First-principles data

With vdW-DF2, we obtain for the (11-20) surface of CoPdNi in P3m1 (3.9 Å film) (remark: doubtful: it includes the strain energy of another functional's geometry) a surface energy of 1.46 J/m².
With DFT-PBEsol, we obtain for the (11-20) NaMoO2 surface in R-3m (film thickness 7.1 Å) a mean distance to the nearest neighbour of 2.105 Å, a distance between the film's outermost nuclei of 6.398 Å and a shortest distance between two atoms of 1.979 Å.
Calculations on MgZnAl4O8 in F-43m with DFT-PBEsol yield a density of 4.062 g/cm³, a mean distance to the nearest neighbour of 1.924 Å, a lattice constant a of 8.105 Å, a mean distance from Mg to its 4 nearest neighbours of 1.945 Å and a mean distance from Zn to its 4 nearest neighbours of 1.950 Å.
With DFT (LDA), we obtain for a 2D sheet of MoTe2 a density of states within about 0.4 eV of the Fermi level of 0.295 states/eV per atom.
With DFT-PBEsol, we obtain for the (010) HfSnO4 surface in P21/c (film thickness 9.6 Å) an ionization potential of 7.88 eV.
With DFT-PBE, we obtain for the (001) Ta2WSi6 surface in C222 (film thickness 13.0 Å) a work function of 3.88 eV.
With DFT-PBE, we obtain for a Sn-on-Al substitution (Sn_Al) in 2H-AlN (sublattice concentration 1/18) a net spin moment of the cell of 0.924 μB and a largest spin moment on one atom of 0.177 μB.
Calculations on the (010) FeB-type TiSi surface (film thickness 3.6 Å) with DFT-PBE (remark: doubtful: it includes the strain energy of another functional's geometry) yield a surface energy of 1.97 J/m².
Calculations on ordered AlP0.8As0.2 in R3m with DFT (LDA) yield a volume of 20.6 Å³ per atom.
Calculations on a 2D sheet of orthorhombic GeS in Pnma (2L) with HSE06@PBE yield a calculated smallest direct gap of 2.118 eV. Experimentally, bulk GeS (Pnma) has a smallest direct gap of 1.59 eV (single crystal, 295 K, photoreflectance).
Calculations on a (11-20) slab of NiAs (film thickness ~7 Å) with DFT-PBE yield a calculated band gap of 0.00 eV.
Calculations on the (11-20) CuPt-ordered In0.5Al0.5P surface (film thickness 6.1 Å) with HSE06@PBE yield a calculated band gap of 1.30 eV. Measurements on In0.5Al0.5P (alloy, F-43m) find a smallest direct gap of 2.69 eV (film, 5 K).
With non-SCC DFTB+LJ (tight binding), we obtain for a 2D sheet of BN in P-6m2 (3L) a calculated smallest direct gap of 3.934 eV. Measurements on BN (hexagonal layered, P63/mmc) find a smallest direct gap of 6.36 eV (film, 300 K, photocurrent excitation spectroscopy).
Calculations on ordered Ta0.5Nb0.5Si2 in P2 with DFT-PBE yield a density of states within about 0.4 eV of the Fermi level of 0.300 states/eV per atom.
Calculations on the (100) Ga3Al2As3Sb2 surface in I-4m2 (film thickness 8.4 Å) with DFT-PBE yield an electron affinity of 4.06 eV.
With DFT-r2SCAN, we obtain for the (110) surface of Fe2CoNi in P4/mmm (6.0 Å film) a density of states within about 0.2 eV of the Fermi level of 0.639 states/eV per atom, a spin polarisation near the Fermi level of -42.60 % and a largest spin moment on one atom of 3.084 μB.
With DFT-PBE, we obtain for the (110) TiCo2Be surface in Fm-3m (film thickness 7.9 Å) a mean distance to the nearest neighbour of 2.347 Å, a distance between the film's outermost nuclei of 6.128 Å and a shortest distance between two atoms of 2.329 Å.
Calculations on a Sn-on-Ge substitution (Sn_Ge) in ordered Ge0.5Si0.5O2 in Cmmm (sublattice concentration 1/4) with PBE+D3(BJ) yield a calculated widest gap near the Fermi level of 2.418 eV and a calculated gap between filled and empty levels of 2.418 eV.
Calculations on a sheet of Mo3SeS2Te3 with rSCAN (remark: doubtful: the cell and its end members may not have kept one structure) yield an energy of mixing from MoSeTe and MoSTe as such sheets of -3.391 meV/atom.
Calculations on SnSiGeC in R3m with DFT-PBE (remark: doubtful: the cell and its end members may not have kept one structure) yield an energy of mixing from SnSiGe2 and SnSiC2 in the R3m structure of 121.9 meV/atom.
Calculations on zinc-blende GaSb in F-43m with PBEsol+D3(BJ) yield a highest zone-centre vibration of the computed cell of 234.3 cm⁻¹.
Calculations on a neutral Cu vacancy defect (Vac_Cu) (next to 2 O) in Cu8O3S in P-42m (24-atom supercell, elemental reference states) with DFT-PBE (remark: doubtful: it includes the strain energy of another functional's geometry) yield a defect formation energy of 0.29 eV.
Calculations on CdSnSiGeO7 in P1 with DFT-r2SCAN yield a volume of 12.5 Å³ per atom.
Calculations on In4AlP4Sb in I-4 with SCAN (remark: doubtful: it includes the strain energy of another functional's geometry) yield an energy of formation of -0.37 eV per atom.